Calculated properties

HSE03 run on Ti2Co [I4/mmm], -1.2% uniaxial strain along [110] finished: computed energy band gap = 0.0 eV [experimental value: unstrained Ti2Co (Fd-3m): band gap = 0 eV (a metal, no gap)]
DD-r2SCANH run on C6H8N2 [P21/c] finished: computed energy band gap = 6.0 eV